Calculated properties

formula & symmetry & case & theory & mean atomic volume [A^3/atom] & experiment \\
\hline
Sr2HfTiO6 & P4/m, No. 83 & (001) biaxial strain, ε = -1.5% & DFT-PBE & 13 & - \\
SmO & Fm-3m & at 12 GPa & SevenNet-l3i5 (machine-learned potential) & 14 & SmO (Fm-3m) at ambient pressure: volume = 15.52 Å³/atom (diffraction) \\
Pt2Al3 & P-3m1, No. 164 & (0001) biaxial strain, ε = -0.8% & DFT-PBEsol & 16 & - \\
CoPtSi2 & P21, No. 4 & (010) biaxial strain, ε = +2.25% & DFT-PBE & 13 & - \\
PdInSn2 & P-3m1, No. 164 & (10-10) biaxial strain, ε = -2.4% & DFT-PBEsol & 23 & - \\
tin disulfide (SnS2) & Pa-3, No. 205 & - & DFT-PBE & 22 & - \\
Ga2AlBP4 & Pm & - & RPBE+D3 & 18 & - \\
Na4LiH5 & I4/mmm, No. 139 & - & PET-MAD-S 1.6 (machine-learned potential) & 13 & - \\
NbSi5C6 & P3m1, No. 156 & (0001) biaxial strain, ε = -1.6% & PET-OMat-S (machine-learned potential) & 11 & - \\
HfTa2WC4 & R3m, No. 160 & (0001) biaxial strain, ε = -1% & MACE-MPA-0 (machine-learned potential) & 11 & - \\
Eu2AgCuAs2 & P-6m2 & - & DFT-PBEsol & 21 & - \\
Nb & Im-3m & - & DFT (LDA) & 17 & volume = 18.07 Å³/atom (diffraction) \\
tantalum pentoxide (Ta2O5) & Cmmm, No. 65 & external pressure of 7.5 GPa & DFT-PBEsol & 13 & Ta2O5 (Pmmm) at ambient pressure: volume = 12.73 Å³/atom (diffraction) \\
B3N2As & Cm, No. 8 & - & rev-vdW-DF2 & 11 & - \\
L21 Co2FeGe & - & - & SevenNet-l3i5 (machine-learned potential) & 12 & - \\
Ca2NiMoSb4 & P-4m2, No. 115 & external pressure of 6 GPa & DFT-PBE & 22 & - \\
KLaHf2O6 & P4/mmm & - & SevenNet-0+D3(BJ) (machine-learned potential) & 14 & - \\
MgGeNP & P3m1 & -1% uniaxial strain along [11-20] & PET-OMAD-S+D3(BJ) (machine-learned potential) & 16 & - \\
B2 TaRu & Pm-3m & - & DFT-PBE & 16 & volume = 16.19 Å³/atom (diffraction) \\
Mo2Ni3P & P63/mmc, No. 194 & (10-10) biaxial strain, ε = -1.5% & DFT-PBEsol & 11 & - \\
CdGe2SnTe5 & P3m1, No. 156 & - & rev-vdW-DF2 & 29 & - \\
LiPdGa2 & Fm-3m, No. 225 & - & DFT-PBEsol & 14 & volume = 13.87 Å³/atom (diffraction) \\
LaRu3Si2 & P6/mmm, No. 191 & (0001) biaxial strain, ε = -1.2% & DFT-PBEsol & 16 & unstrained LaRu3Si2 (P63/m): volume = 16.55 Å³/atom (diffraction) \\
Mn3Co6Ga2Ge & P-3m1, No. 164 & - & DFT-PBE & 12 & - \\
hexagonal close-packed tin & - & - & GFN1-xTB (tight binding) & 20 & Sn (I41/amd): volume = 27.06 Å³/atom (298 K, diffraction) \\
cubic barium zirconate & Pm-3m, No. 221 & (110) biaxial strain, ε = +2.4% & PET-MAD-S 1.6+D3(BJ) (machine-learned potential) & 15 & unstrained BaZrO3 (Pm-3m): volume = 14.73 Å³/atom (diffraction) \\
Sc3GaN4 & Pmmm & - & MACE-MPA-0 (machine-learned potential) & 11 & - \\
Sr2MgOsO6 & Fm-3m, No. 225 & - & PET-OMat-S (machine-learned potential) & 13 & - \\
Cd4SSeTe2 & P3m1 & -2% uniaxial strain along [0001] & MACE-MPA-0 (machine-learned potential) & 32 & - \\
TaRuCN & P3m1, No. 156 & - & DFT-PBEsol & 10 & - \\
Mn2PBr & Cm, No. 8 & +1% uniaxial deformation along [100] & DFT-PBE & 20 & - \\
Pd3NiGe2Si2 & Pm, No. 6 & - & TPSS & 15 & - \\